r2SCAN+rVV10 run on Mn₂Sc₇S₁₀ [C2/m, No. 12] finished: volume = 18.2 Å³ per atom
PBE run on BiBr3 [Imma] finished: volume = 53.1 Å³ per atom [observed: BiBr3 (C2/m): volume 36.37 Å³/atom (diffraction)]
PBE run on Sc₃Ti₂Sn₃ [P6₃/mcm, No. 193] finished: volume = 21.5 Å³ per atom
r2SCAN run on L12 Pt3Pb [Pm-3m] finished: volume = 17.1 Å³ per atom [observed: volume 16.71 Å³/atom (diffraction)]
r2SCAN run on Ti₃Cr₃BP₂ [P6̄2m, No. 189] finished: volume = 12.3 Å³ per atom
r2SCAN+rVV10 run on NaLiBiSb [P2₁2₁2₁, No. 19] finished: volume = 28.5 Å³ per atom
r2SCAN+U run on KCo₂F₆ [P4₂/mmc, No. 131] finished: volume = 13.7 Å³ per atom
r2SCAN run on NaMgPtSi [P63mc] finished: volume = 19.3 Å³ per atom
r2SCAN run on La2Ni2Sn [Immm] finished: volume = 22.3 Å³ per atom
r2SCAN+rVV10 run on AcBiFe₂O₆ [Pmc2₁, No. 26] finished: volume = 12.5 Å³ per atom
r2SCAN+U run on K₂Mn₃F₁₂ [R3̄m, No. 166] finished: volume = 14.2 Å³ per atom
r2SCAN run on GaGeO₃(OH) [Pmc2₁, No. 26], non-spin-polarized finished: volume = 9.2 Å³ per atom